Calculated properties

TaW3 (space group #40), under uniaxial strain of +2.25% in the [001] direction / EAM (force field) / elastic strain energy 6.997 meV/atom / uniaxial tensile stress (negative in compression) 5.913 GPa
HgSO4 (space group Pmn21), on the lattice of CdSO4 / HSE06@PBE / calculated Eg^dir 3.732 eV
VCr3C4 (space group #47), keeping the VCr3N4 lattice / GGA-PBE / average distance from each atom to its closest neighbor 2.065 Å / mean bond length between the C site and its 6 nearest neighbours 2.072 Å
MnCdO2 (space group #123) / GGA-PBE (remark: not the ground state) / magnetic moment per atom 1.24 μ_B/atom
MgIn3 (space group #221) / MACE-MPA-0 (machine-learned potential) / B0 37 GPa
NaLiY2Te4 (space group #8) / r²SCAN / ΔHf -1.54 eV atom⁻¹
Ca2FeSbO6 (space group P21/m), +3% biaxial strain in the (100) plane / GGA-PBE (remark: not the ground state; doubtful) / near-Fermi-level density of states (DOS, window half-width ≈ 0.4 eV) 0.165 states/eV per atom / spin polarisation in the vicinity of the Fermi level -38.50 %
HfCl4 (space group #13), biaxial ε∥ = -1.5%, (001) plane / PBE0@PBE / calculated Eg^dir 6.226 eV
HfSn3Se8 (space group R-3m) / GGA-PBE / ΔHf -0.54 eV atom⁻¹
Ti3MoSi3Ge (space group #6) / r²SCAN (remark: doubtful: it includes the strain energy of another functional's geometry) / ΔHf -0.59 eV atom⁻¹
MgMnBr4, sheet / GGA-PBEsol / E_vac − E_VBM 5.93 eV
MoReS4 (space group #187), at 1 GPa / GGA-PBE / near-Fermi-level density of states (DOS, window half-width ≈ 0.2 eV) 0.530 states/eV per atom
TaMo (space group #166), +4.5% biaxial (0001) strain at constant perpendicular cell length / PET-OMAD-S (machine-learned potential) / elastic strain energy 86.98 meV/atom / half-trace of the in-plane stress tensor (compression negative) 17.42 GPa
cubic BaTiO3, at 4 GPa / PET-MAD-S 1.6 (machine-learned potential) / V/N 12.5 Å³ per atom; vs observed: BaTiO3 (Pm-3m) at ambient pressure: volume = 13.14 Å³/atom (298 K, diffraction)
wurtzite MgO (space group #186) / GGA-PBE / V/N 12.5 Å³ per atom; vs observed: MgO (Fm-3m): volume = 9.31 Å³/atom (296 K, diffraction)
Mn3Fe3Co2 (space group #115) / GGA-PBEsol (remark: doubtful) / magnetic moment per atom 1.80 μ_B/atom
BaSrTi2O6 (space group Fm-3m) / r²SCAN / Hill shear modulus 120.7 GPa / VRH Young's modulus 297.3 GPa / C11 332.1 GPa / C12 111.4 GPa / C44 128.1 GPa
CdCl2 (space group #166) / PBE+D3(BJ) / static relative permittivity 7.0
21R-SiC, biaxial ε∥ = -0.8%, (0001) plane / Tersoff (force field) / V/N 10.2 Å³ per atom; vs observed: unstrained SiC (P3m1): volume = 10.35 Å³/atom (diffraction)
LaPd2Si (space group R-3m) / GGA-PBEsol / V/N 19.7 Å³ per atom
BaFe2Ta2O9 (space group I4/mmm) / PBE+U / ΔHf -2.78 eV atom⁻¹
W2S3Se, two-dimensional crystal / RPBE / calculated electronic band gap 1.87 eV
Si5C3Ge2 (space group #44), biaxial ε∥ = +3%, (001) plane / SCAN / near-Fermi-level density of states (DOS, window half-width ≈ 0.2 eV) 0.069 states/eV per atom
CaCrO4 (space group I41/amd), -1.5% biaxial strain in the (001) plane / GGA-PBE / calculated Eg^dir 2.206 eV